PBEsol run on defect chalcopyrite ZnGa₂Te₄ finished: bulk modulus = 35 GPa; vs lab value: ZnGa2Te4 (alloy, I-42m): bulk modulus 39.8 GPa (295 K, diamond-anvil X-ray diffraction to 12.1 GPa)